Simulation summary

With DFT-PBE, we obtain for orthorhombic BaPbSn2O6 in Amm2 a V/N of 14.8 Å³/atom.
Calculations on BaRhAgAs2 in I-4m2 (+1.5% biaxial strain in the (001) plane) with SevenNet-l3i5 (machine-learned potential) yield a V/N of 22.4 Å³/atom.
With DFT-PBEsol, we obtain for trigonal Fe2ZnHgSb4 in P-3m1 a V/N of 20.2 Å³/atom.
Calculations on TaVSi4 in P2 (+2% biaxial strain in the (001) plane) with DFT (LDA) yield a V/N of 13.6 Å³/atom.
Calculations on hexagonal La2BiAlO6 in P-6m2 with DFT-PBE yield a V/N of 16.1 Å³/atom.
Calculations on Mg2Zn3O5 in Imm2 with DFT (r2SCAN) yield a V/N of 11.8 Å³/atom.
With PBE+D3(BJ), we obtain for hexagonal BiTe in P6_3/mmc a V/N of 40.4 Å³/atom. Experiment gives BiTe (P-3m1) a volume of 33.89 Å³/atom (diffraction).
With PET-OMat-S (machine-learned potential), we obtain for orthorhombic SnGe3SSe3 in Pmm2 (+0.75% uniaxial strain along [001]) a V/N of 24.3 Å³/atom.
With DFT (r2SCAN), we obtain for orthorhombic Sc3RuC4 in Immm a V/N of 11.5 Å³/atom. Experiment gives it a volume of 11.51 Å³/atom (293 K, diffraction).
Calculations on orthorhombic YHfNO2 in Pmma with DFT-PBEsol yield a V/N of 13.3 Å³/atom.
With DFT-PBEsol, we obtain for cubic Li6AsO5Cl in F-43m (+0.75% biaxial strain in the (001) plane) a V/N of 11.4 Å³/atom.
Calculations on orthorhombic AlBP2 in Pmma with rev-vdW-DF2 yield a V/N of 19.3 Å³/atom.
With DFT (LDA), we obtain for orthorhombic Ge2SSe in Pmn2_1 a V/N of 20.2 Å³/atom.
Calculations on In2GaAlO6 in R3 (-0.75% biaxial strain in the (11-20) plane) with DFT-PBEsol yield a V/N of 10.5 Å³/atom.
Calculations on orthorhombic Fe2Co3Ni3 in Pmmm with SevenNet-0 (machine-learned potential) yield a V/N of 11.0 Å³/atom.
Calculations on orthorhombic Sc2InAl2N5 in Immm (+1.5% uniaxial strain along [100]) with PET-OMat-S (machine-learned potential) yield a V/N of 10.8 Å³/atom.